Simulation summary

1. TiRu3 (Pm-3m): HSE (remark: without LO-TO splitting) highest phonon wavenumber at q = 0 (without LO–TO splitting) 226 cm-1
2. ordered Nb0.5Ta0.5Al (Cmmm): GGA-PBEsol (remark: without LO-TO splitting) highest phonon wavenumber at q = 0 (without LO–TO splitting) 335 cm-1
3. L12 MnNi3 (Pm-3m), -1.6% biaxial strain in the (001) plane: GGA-PBEsol (remark: without LO-TO splitting) highest phonon wavenumber at q = 0 (without LO–TO splitting) 313 cm-1
4. Pd2B (Pnnm), (100) in-plane biaxial strain of -3.6%, no out-of-plane cell relaxation: PET-MAD-S 1.6 (machine-learned potential) (remark: without LO-TO splitting) highest phonon wavenumber at q = 0 (without LO–TO splitting) 651 cm-1
5. MgGeN2 (R3m): r²SCAN (remark: without LO-TO splitting) highest phonon wavenumber at q = 0 (without LO–TO splitting) 841 cm-1
6. B19 WIr, +0.75% biaxial strain parallel to (100): PET-OMat-S (machine-learned potential) (remark: without LO-TO splitting) highest phonon wavenumber at q = 0 (without LO–TO splitting) 174 cm-1
7. Sc2S3 (Pbcn): r²SCAN (remark: without LO-TO splitting) highest phonon wavenumber at q = 0 (without LO–TO splitting) 346 cm-1
8. In7N3As3Sb (Imm2), -2.4% strain applied along the [001] axis: PET-OMAD-S (machine-learned potential) (remark: without LO-TO splitting) highest phonon wavenumber at q = 0 (without LO–TO splitting) 490 cm-1
9. B3N2As (I-4m2): r²SCAN (remark: without LO-TO splitting) highest phonon wavenumber at q = 0 (without LO–TO splitting) 1009 cm-1
10. Hf2SSe2Te (P3m1), +1.5% strain applied along the [11-20] axis: rev-vdW-DF2 (remark: without LO-TO splitting) highest phonon wavenumber at q = 0 (without LO–TO splitting) 289 cm-1
11. NiPt3 (Pmmm): MACE-MPA-0 (machine-learned potential) (remark: without LO-TO splitting) highest phonon wavenumber at q = 0 (without LO–TO splitting) 192 cm-1
12. BeCd4Se2Te3 (Cm): HSE (remark: without LO-TO splitting) highest phonon wavenumber at q = 0 (without LO–TO splitting) 476 cm-1
13. HfTiAu2 (P4mm), at 10 GPa: GGA-PBEsol (remark: without LO-TO splitting) highest phonon wavenumber at q = 0 (without LO–TO splitting) 278 cm-1
14. MgGa2Se3Te (P1), +0.75% uniaxial strain along [010]: r²SCAN (remark: without LO-TO splitting) highest phonon wavenumber at q = 0 (without LO–TO splitting) 276 cm-1
15. Cs3KH4O4 (P1): r²SCAN (remark: without LO-TO splitting) highest phonon wavenumber at q = 0 (without LO–TO splitting) 3652 cm-1
16. PbAg2Se2 (P-3m1): vdW-DF2 (remark: without LO-TO splitting) highest phonon wavenumber at q = 0 (without LO–TO splitting) 138 cm-1
17. Cs2RbRhCl6 (Fm-3m): GGA-PBEsol (remark: without LO-TO splitting) highest phonon wavenumber at q = 0 (without LO–TO splitting) 330 cm-1
18. F (Fmmm), under an applied pressure of 3 GPa: PBEsol+D3 (remark: without LO-TO splitting) highest phonon wavenumber at q = 0 (without LO–TO splitting) 989 cm-1
19. Pb2CuO2F2 (I4/mmm), at the lattice parameters of Ba2CuO2F2: r²SCAN (remark: without LO-TO splitting) highest phonon wavenumber at q = 0 (without LO–TO splitting) 549 cm-1
20. ordered Ba0.25Ca0.75Ge2 (R32): PET-MAD-S 1.6 (machine-learned potential) (remark: without LO-TO splitting) highest phonon wavenumber at q = 0 (without LO–TO splitting) 242 cm-1
21. Pb5S2Se2Te (R3m), -2% strain applied along the [0001] axis: GGA-PBEsol (remark: without LO-TO splitting) highest phonon wavenumber at q = 0 (without LO–TO splitting) 217 cm-1
22. Cd2Zn2SeTe3 (P3m1): PET-OMat-S (machine-learned potential) (remark: without LO-TO splitting) highest phonon wavenumber at q = 0 (without LO–TO splitting) 184 cm-1
23. Hf2ZrGeO8 (C222): r²SCAN (remark: without LO-TO splitting) highest phonon wavenumber at q = 0 (without LO–TO splitting) 839 cm-1
24. Cd4SSe2Te (P-4m2): PBEsol+D3 (remark: without LO-TO splitting) highest phonon wavenumber at q = 0 (without LO–TO splitting) 274 cm-1
25. RuNiAg2 (Fm-3m): PET-OMat-S (machine-learned potential) (remark: without LO-TO splitting) highest phonon wavenumber at q = 0 (without LO–TO splitting) 195 cm-1
26. ordered Ge0.625Si0.375 (Cm), (010) in-plane biaxial strain of +2%, no out-of-plane cell relaxation: PET-OMat-S (machine-learned potential) (remark: without LO-TO splitting) highest phonon wavenumber at q = 0 (without LO–TO splitting) 378 cm-1
27. infinite-layer SrCuO2 (P4/mmm), (001) in-plane biaxial strain of +1.6%, no out-of-plane cell relaxation: r²SCAN (remark: without LO-TO splitting) highest phonon wavenumber at q = 0 (without LO–TO splitting) 459 cm-1 [experiment: unstrained SrCuO2 (Cmcm): highest zone-centre phonon = 580 cm⁻¹ (single crystal, polarized far-infrared reflectivity fit)]
28. ScLaCuGa (F-43m): PET-MAD-S 1.6 (machine-learned potential) (remark: without LO-TO splitting) highest phonon wavenumber at q = 0 (without LO–TO splitting) 148 cm-1
29. Sc2ZrCu3 (P4/mmm): GGA-PBEsol (remark: without LO-TO splitting) highest phonon wavenumber at q = 0 (without LO–TO splitting) 229 cm-1
30. MoC (Cmcm): PET-MAD-S 1.6 (machine-learned potential) (remark: without LO-TO splitting) highest phonon wavenumber at q = 0 (without LO–TO splitting) 584 cm-1
31. chalcopyrite CuInSe2, +0.8% biaxial strain parallel to (110): r²SCAN (remark: without LO-TO splitting) highest phonon wavenumber at q = 0 (without LO–TO splitting) 208 cm-1 [experiment: unstrained CuInSe2 (I-42d): highest zone-centre phonon = 212 cm⁻¹ (unpolarised far-infrared reflectivity)]
32. Li2LaYTe4 (P2/m): r²SCAN (remark: without LO-TO splitting) highest phonon wavenumber at q = 0 (without LO–TO splitting) 217 cm-1